Bi2CrS4 (Pm) | r2SCAN+rVV10 | formation energy per atom: -0.6 eV atom⁻¹
tetragonal copper bismuthate (Bi2CuO4) (I4/mmm, #139) | HSE06 | formation energy per atom: -0.9 eV atom⁻¹
monoclinic SrNiAg (P21/m, #11) | r²SCAN | formation energy per atom: -0.1 eV atom⁻¹
cubic PrCd3 (Fm-3m, #225) | PBEsol | formation energy per atom: -0.3 eV atom⁻¹; vs lab value: formation enthalpy = -155.2 kJ/mol (298 K, solution calorimetry in liquid Sn)